1. ordered AlSb0.25As0.75 in #215: PET-OMAD-S (machine-learned potential) longitudinal sound velocity v_l (polycrystalline) 5.273 km s⁻¹, transverse wave speed c_T in a polycrystalline solid 2.969 km s⁻¹, Debye temperature Θ_D from the average sound velocity 339.1 K
2. GaAl3N4 in P-4m2, +3% uniaxial strain along [001]: PBEsol second-order elastic constant C33 300.7 GPa, second-order elastic constant C44 165.6 GPa, strain energy E_s 5.313 meV/atom, axial stress under uniaxial loading (tensile positive) 5.611 GPa, Poisson's ratio (Voigt–Reuss–Hill average) 0.251, longitudinal sound velocity v_l (polycrystalline) 9.282 km s⁻¹
3. δ-HAlO2 in #31, +3% (001) biaxial strain: PBE effective mass of electrons 0.37 m_0
4. Al4Os3Ru in #229: PET-OMAD-S (machine-learned potential) polycrystalline shear modulus in the Voigt-Reuss-Hill approximation 108.4 GPa, Young's modulus (Voigt–Reuss–Hill average) 280.6 GPa, Γ-point frequency of the computational cell's topmost phonon branch 364.6 1/cm, formation energy referenced to the Pm-3m phases of OsAl and RuAl 1.416 meV/atom, Poisson's ratio (Voigt–Reuss–Hill average) 0.295, longitudinal sound velocity v_l (polycrystalline) 5.542 km s⁻¹
5. Heusler HfPd2Al in Fm-3m, at 4 GPa: r2SCAN cell volume per atom 16.0 Å³/atom
6. hcp Zn in P63/mmc: r2SCAN (remark: doubtful) electronic density of states near the Fermi level (within about 0.2 eV) 0.167 states/eV per atom, mean magnitude of the group velocity on the Fermi surface 15.26 10⁵ m/s
7. zinc-blende aluminum monophosphide in #216, [111] axis strained uniaxially by +2%: HSE06@PBE calculated minimum direct band gap 3.926 eV [measured: unstrained AlP (F-43m): smallest direct gap 3.62 eV (experimental value from Madelung's handbook)]
8. PtRu5 in #155: PBEsol lowest ω_opt(Γ) (< 0 if imaginary) 140.1 1/cm, basal-plane resistivity due to electron-phonon scattering at 300 K 14.24 μΩ-cm, phonon contribution to the c-axis resistivity at 300 K 10.50 μΩ-cm, electron-phonon interaction constant lambda 0.408, electronic mean free path at T = 300 K 6.968 nm